First-principles data

r2SCAN run on titanium oxide Ti₃O₅ (C2/m), no spin finished: density = 4.30 g cm⁻³, DOS at the Fermi level = 0.426 per eV per atom; vs lab value: Ti3O5 (monoclinic, C2/m): density 4.24 g/cm³ (theoretical density)
PET-OMATPES, in a cluster expansion on structures that the potential relaxed and DFT didn't run on D03 Fe₃Si finished: disordering temperature T_dis (MLIP-CE) = 1240 K, temperature of complete disorder from a cluster expansion fitted to a machine-learned potential = 1310 K, anti-site defect concentration at T = 1000 K (MLIP-trained CE) = 0.2 %, chemical ordering energy from a cluster expansion fitted to a machine-learning potential = 86 meV atom⁻¹
G₀W₀@r2SCAN run on Bi1 Cl1 O2 Sr1 (Cmcm) finished: calculated Eg (G0W0) = 5.30 eV; vs lab value: band gap 3.5 eV (powder)
r2SCAN run on PdCu intermetallic (I4₁/amd) finished: atomic volume = 13 Å^3/atom; vs lab value: PdCu (Pm-3m): volume 13.34 Å³/atom (diffraction)
r2SCAN run on Y3AgN (Imma), (010) surface finished: E_surf = 1.2 J/m2
r2SCAN+rVV10 run on copper titanium telluride Cu₄TiTe₄ (I4̄2m) finished: magnetic moment per atom = 0.0 μB per atom
r2SCAN run on ZrCu intermetallic (Cm) finished: atomic volume = 17 Å^3/atom
r2SCAN run on manganese scandium vanadium oxide MnSc₇V₈O₃₂ (P1) finished: compression modulus = 143 GPa
r2SCAN run on molybdenum carbide Mo₂C (P3̄1m), dilute In solute finished: dilute heat of solution of In = 2.30 eV, E_sol(In) at the solubility limit = 2.37 eV, volume change per In solute atom = 5.0 Å^3
r2SCAN run on YPd₂In₂ intermetallic (P2₁/m), (010) face finished: WF = 4.0 eV
r2SCAN run on magnesium zirconium oxide MgZrO₃ (R3̄) finished: atomic volume = 12 Å^3/atom
r2SCAN run on Y₂PtGa₃ intermetallic (Cm), (201̄) face finished: r2SCAN E_ads(H₂S, molecular) = -0.82 eV
r2SCAN+U+rVV10 run on (0001)-oriented As2 Ba1 Ni2 O8 surface (R3̄) finished: electron affinity χ from a semilocal functional = 1.45 eV, semilocal IP = 5.20 eV
HSE06 run on Er₂Ti₂O₇ pyrochlore finished: atomic volume = 11 Å^3/atom
r2SCAN run on terbium rhodium germanide TbRhGe (Pnma), (101) face finished: E_surf = 1.2 J/m2
r2SCAN+D4 run on alpha-Li₂Te₂O₅ finished: magnetic moment per atom = 0.0 μB per atom
r2SCAN+rVV10 run on Mg2CdS3 (Fdd2) finished: elastic shear modulus = 19 GPa, Young's modulus E = 52 GPa
r2SCAN run on palladium selenide Pd₄Se (P4̄2₁c) finished: magnetic moment per atom = 0.0 μB per atom
r2SCAN run on NiRhGa intermetallic (C2/m) finished: E_form of the lowest-energy stoichiometric antisite pair = -0.02 eV
QSGW with the vertex run on chalcopyrite MgSiN₂ (I4̄2d) finished: vertex-corrected QSGW band gap = 6.03 eV, smallest direct gap in vertex-corrected quasiparticle self-consistent GW = 6.27 eV; vs lab value: MgSiN2 (Pna21): smallest direct gap 6.35 eV (film, optical transmittance); MgSiN2 (wurtzite-type superstructure, orthorhombic, Pna21): band gap 5.6 eV (powder, X-ray absorption and emission spectroscopy)
r2SCAN run on Mg₆Ag₃Cd intermetallic (P2₁/m) finished: atomic volume = 19 Å^3/atom
r2SCANh run on lead magnesium cadmium sulfide PbMg₈Cd₃S₁₂ (P1) finished: calculated bandgap = 2.8 eV
r2SCAN+rVV10 run on Fe(CH6N4S)2(SCN)2 (P-1) finished: compression modulus = 21 GPa
the study of adsorption in HSE06+D4 (starting from r2SCAN's structures) run on Ti₃NbAl₂ intermetallic (P3̄m1), (112̄0) face finished: ΔE_ads(OH) at the HSE06-D4 level = -2.79 eV, ΔE_ads of Cl (HSE06-D4) = -3.09 eV, difference in adsorption energies (Cl minus OH) at the HSE06-D4 level = -0.30 eV
PBEsol run on Zr₃AlC₂ MAX phase finished: magnetic moment per atom = 0.0 μB per atom
r2SCAN run on V₇Mo intermetallic (R3̄m) finished: largest atom-resolved magnetic moment = 0.72 Bohr magnetons, magnetic polarization J = 0.00 T, absolute DOS spin polarization at EF = 0.00 %, energy advantage of parallel spin alignment over the best alternative arrangement = -9 meV per magnetic atom
r2SCAN run on Sm2Rh3Zn (R-3m), (02-21) surface finished: E_surf = 1.6 J/m2
r2SCAN run on iridium arsenide IrAs₃ (Im3̄), (110) face finished: E_surf = 1.4 J/m2
r2SCAN run on barium aluminum oxide Ba₃AlO₅ (Pnma) finished: density = 5.58 g cm⁻³, energy above the convex hull of competing phases = 46 meV atom⁻¹, energy of cohesion = 5.51 eV atom⁻¹
r2SCAN run on Ta₁₁V₄ intermetallic (P4₂/mnm), (201) face finished: E_surf = 2.9 J/m2
HSE06 run on silver mercury gallium selenide AgHg₂GaSe₄ (I4̄2m) finished: calculated Eg (direct) = 0.55 eV, density = 6.81 g cm⁻³, energy above the convex hull of competing phases = 2 meV atom⁻¹
r2SCAN+rVV10 run on zirconium molybdenum nitride ZrMoN (P4/nmm) finished: formation energy per atom = -1.3 eV atom⁻¹